crystal	symmetry	case	functional	remark	result	observed
CaSnO₃ (calcium metastannate)	P4/mbm	-	HSE06	-	formation energy from the elements -2.27 eV atom⁻¹	-
zircon lutetium vanadate	-	biaxially strained by -3% in the (001) plane	PBEsol	-	calculated band gap 2.85 eV	unstrained LuVO4 (I41/amd): band gap 3.76 eV (optical absorption)
C2H3AuClN	P21/m	-	r2SCAN+D3(BJ)	-	median of the optical transition energies 8.511 eV	-
C₅₄H₅₈Si₂	P-1	-	HSE06+D3(BJ)	doubtful	average electron effective mass 1.59 m_0	-
TiPt₃Ag₂	Cmmm	-	EAM (force field)	doubtful: it relaxed to a cell whose proportions differ from the given one's by over 8%	bulk modulus B_0 188 GPa	-
Ta4IrRhCo2	Amm2	on the lattice of Zr4IrRhCo2	HSE06	-	mean density of states in a window of roughly ±0.2 eV centred on E_F 0.441 states/eV per atom; DOS spin polarization near E_F 21.46 %; largest on-site spin moment 1.946 μ_B	-
Cu3NiTe4	P-43m	-	r²SCAN	-	atomic volume 23.9 Å³/atom	-
Sc₃Hf₂TaIr₆	Cmmm	-	PBEsol	-	mean density of states in a window of roughly ±0.4 eV centred on E_F 0.638 states/eV per atom	-
NiSe2	P-3m1	-	OFR2	-	mean density of states in a window of roughly ±0.2 eV centred on E_F 0.470 states/eV per atom; mean carrier speed at the Fermi energy 4.530 10⁵ m/s	-
WSnS₄	Cm	-	vdW-DF3-opt2	-	mean density of states in a window of roughly ±0.2 eV centred on E_F 0.332 states/eV per atom	-
K₃AuSn₄	Pmmn	pressurized to 3 GPa	PET-OMat-S (machine-learned potential)	-	atomic volume 32.2 Å³/atom	-
CdHfF6	P4/mmm	-2.25% biaxial strain in the (001) plane, other dimensions held	TPSS	-	calculated band gap 0.00 eV	-